Simulation summary

Electrons in CuHg2InS4 (Pmn2_1, no. 31) was studied in HSE06 + SOC, where its thermopower at 600 K for a doping level of 1e+18 cm⁻³ equals -292 μV K⁻¹ and its thermopower at 600 K for a doping level of 1e+19 cm⁻³ equals -125 μV K⁻¹. Within DFT-r2SCAN, Ge3P4 (P-43m, no. 215) is found to have a stiffness matrix element C11 of 113 GPa, a stiffness matrix element C12 of 39.8 GPa and a stiffness matrix element C44 of 58.7 GPa. BaGeN2 (I-42d, no. 122) was studied in DFT-r2SCAN (remark: has imaginary modes; without LO-TO splitting), where its highest phonon wavenumber at q = 0 (without LO–TO splitting) equals 789 1/cm. Ba2Ho(BO3)2Cl (P2_1/m, no. 11) was studied in DFT-r2SCAN, where its specific heat at constant volume at 298 K equals 0.363 J g⁻¹ K⁻¹. Within DFT-HSE06, CdZn3O4 (Pmn2_1, no. 31) is found to have an electronic part of the relative permittivity (ε_el) of 3.98, a refractive index of 1.99, a birefringence of 0.017, an optical reflectivity at photon energies below E_g of 0.110 and an electronic polarizability α_e of 12.2 Å³ per formula unit. Within DFT-r2SCAN, calcium carbodiimide (CaCN2) (R-3m, no. 166) (at a temperature of 300 K) is found to have a phonon frequency at which cumulative κ_lat reaches 50% of the total of 119 1/cm and a phonon frequency at which cumulative κ_lat reaches 90% of the total of 222 1/cm. Within r2SCAN and r2SCAN+rVV10, mercurous sulphate (Hg2SO4) (P2/c, no. 13) is found to have a static dielectric constant ε_0 of 11.3. Within r2SCAN+U, Na4FeO3 (Cc) is found to have a magnetic moment per atom of 0.00 μB per atom. Within DFT-r2SCAN, CuCdF4 (I4/mcm) is found to have a V/N of 12.2 Å3/atom. In the lab, it shows a volume of 12.21 Å³/atom (293 K, diffraction). Mg2Pd3O8 (C2/m, no. 12) (at a temperature of 600 K) was studied in DFT-r2SCAN, where its percentage ratio of third-order to harmonic forces under classical thermal sampling equals 20, its 100 × τ_4ph⁻¹/τ_total⁻¹ for heat-carrying modes equals 7 and its percent of lattice heat conduction due to interband phonon tunneling equals 3. lanthanum pyrosilicate (La2Si2O7) (P2_1/c, no. 14) was studied in DFT-r2SCAN, where its mean force-constant self-term for La equals 202 N/m, its mean force-constant self-term for Si equals 703 N/m and its mean force-constant self-term for O equals 271 N/m. Ni2FeTaO6 (R3, no. 146) (at a temperature of 300 K) was studied in r2SCAN+U, where its lattice thermal conductivity κ_L equals 8.2 W/mK, its isotopically pure κ_ph equals 8.2 W/mK, its κ_ph with boundary scattering for 100 nm grains equals 4.7 W/mK, its lattice contribution to the thermal diffusivity equals 2.7 mm²/s, its C_V equals 3.05 MJ/(m³ K) and its mode-heat-capacity-weighted average anharmonic linewidth as a percentage of frequency equals 1.9.